Computed values

rhombohedral GaAlSbAs (space group R3m)
functional: MACE-MPA-0 (machine-learned potential)
elastic stiffness constant C$_{44}$: 24.04 GPa
ν$_{VRH}$: 0.288
theoretical Vickers hardness (H$_{v}$, empirical model): 4.223 GPa
isotropic aggregate V$_{P}$: 4.507 km s⁻¹
polycrystalline shear wave velocity: 2.461 km s⁻¹
Debye temperature from elastic wave velocities: 274.5 K

monoclinic Pb$_{2}$Ge$_{2}$Se$_{3}$Te$_{3}$ (space group Cm), +3% uniaxial strain along [010]
functional: PET-OMat-S (machine-learned potential)
strain energy E$_{s}$: 1.673 meV per atom
uniaxial stress σ (positive in tension): 0.625 GPa

cubic lanthanum iron oxide (space group Pm$\bar{3}$m)
functional: MACE-MPA-0 (machine-learned potential)
average volume per atom: 12.3 Å³/atom
experiment: LaFeO3 (Pnma): volume 12.14 Å³/atom (275 K, diffraction)

rutile GeO2 (space group P42/mnm)
functional: SevenNet-0 (machine-learned potential)
relative energy E$_{rel}$ (reference: Fd$\bar{3}$m structure): -115.4 meV per atom

cubic MnZn (space group Pm$\bar{3}$m)
functional: rSCAN
net magnetic moment μ: 1.86 μ_B/atom

trigonal BaSnCO (space group P3m1), at 2 GPa
functional: PBE
remark: doubtful: the gap is so narrow that the bands may be crossed or inverted
calculated smallest direct gap: 0.640 eV

trigonal Zn$_{2}$NCl (space group P3m1), +2% biaxial strain in the (0001) plane
functional: PBE+D3(BJ)
minimum optical phonon frequency ω$_{min}$ at the Γ point (imaginary modes negative): 70.01 cm-1

ε-iron monosilicide, -3% uniaxial strain along [001]
functional: r²SCAN
strain energy E$_{s}$: 12.45 meV per atom
uniaxial stress σ (positive in tension): -12.69 GPa